DD-PBE0 gives Rb<sub>2</sub>TeBr<sub>4</sub> (space group I4/mmm) a computed min. direct gap of 4.145 eV. HSE06 hybrid DFT gives In<sub>2</sub>Mg<sub>2</sub>Sr (space group I4/mmm) a heat of formation of -0.21 eV atom⁻¹. DFT (PBEsol) predicts that AlIn3Se4 (space group Pm-3m) has a volume of 23.5 A^3/atom. r2SCAN meta-GGA predicts that Sn<sub>5</sub>S<sub>2</sub>Se<sub>2</sub>Te (space group R3m) (+1.2% biaxial strain in the (10-10) plane) (remark: without LO-TO splitting) has a highest phonon wavenumber at q = 0 (without LO–TO splitting) of 219 cm⁻¹. PET-OMat-S (machine-learned potential) predicts that AuSrAs (space group P6<sub>3</sub>/mmc) has a volume of 25.5 A^3/atom. r2SCAN meta-GGA predicts that AlIn<sub>3</sub>N<sub>3</sub>As (space group Pm) has a mean density of states in a window of roughly ±0.2 eV centred on E<sub>F</sub> of 0.157 states/eV per atom. SOGGA gives GaB<sub>3</sub>N<sub>2</sub>P<sub>2</sub> (space group Imm2) a CBM effective mass of 0.55 mₑ. HSE06 hybrid DFT gives Al<sub>4</sub>PAsSb<sub>2</sub> (space group Pmm2) a ρ of 3.755 g/cm³, a mean nearest-neighbour distance of 2.520 Å, an a of 4.154 Å, a unit-cell parameter b of 4.155 Å, a c-axis length of 11.72 Å and a mean bond length between the Al site and its 4 nearest neighbours of 2.545 Å. PET-OMat-S (machine-learned potential) gives ZnRuZr<sub>2</sub> (space group P4/mmm) a c<sub>44</sub> of 45.86 GPa, a Voigt-Reuss-Hill Poisson ratio ν<sub>VRH</sub> of 0.332, an isotropic aggregate V<sub>P</sub> of 4.932 km s⁻¹, a speed of sound (shear waves, polycrystal) of 2.472 km s⁻¹ and a Debye temperature from elastic constants of 314.4 K. PET-MAD-S 1.6 (machine-learned potential) predicts that Ba2LaTaO6 (space group C2/m) (remark: without LO-TO splitting) has a highest phonon wavenumber at q = 0 (without LO–TO splitting) of 767 cm⁻¹. PET-OMAD-S (machine-learned potential) predicts that Bi<sub>2</sub>Sc<sub>6</sub>PS<sub>3</sub> (space group C2/m) has a heat of formation of -1.46 eV atom⁻¹. rVV10 gives SnSTe (space group P63mc) (-1% uniaxial strain along [1-100]) a volume of 27.7 A^3/atom. HSE06 hybrid DFT gives CuGeF6 (space group P-1) (-1% biaxial strain in the (001) plane) a computed E<sub>gap</sub> of 4.56 eV. Experiment gives unstrained Ga2Se2Te (I41md) a volume of 28.26 Å³/atom (diffraction). PET-OMAD-S (machine-learned potential) predicts that Ga<sub>2</sub>Se<sub>2</sub>Te (space group I4<sub>1</sub>md) (-2% uniaxial strain along [001]) has a volume of 27.8 A^3/atom. PET-OMAD-S (machine-learned potential) predicts that scheelite VScO<sub>4</sub> has an orientation-averaged phonon thermal conductivity at 300 K of 4.918 W/(m·K), a κ<sub>L</sub> perpendicular to c at 300 K of 5.627 W/(m·K), a lattice contribution to the c-axis thermal conductivity at 300 K of 3.499 W/(m·K) and an isotopically pure lattice thermal conductivity κ<sub>pure</sub> at 300 K, averaged over x, y and z of 4.920 W/(m·K). DFT (PBEsol) gives rhombohedral Al<sub>4</sub>C<sub>3</sub> (+1% biaxial strain in the (10-10) plane) a lowest Γ-point phonon frequency excluding acoustic modes (imaginary reported as negative) of 166.8 cm⁻¹, an orientation-averaged phonon thermal conductivity at 300 K of 23.00 W/(m·K), a κ<sub>L</sub> perpendicular to c at 300 K of 23.84 W/(m·K), a lattice contribution to the c-axis thermal conductivity at 300 K of 21.31 W/(m·K) and an isotopically pure lattice thermal conductivity κ<sub>pure</sub> at 300 K, averaged over x, y and z of 23.04 W/(m·K).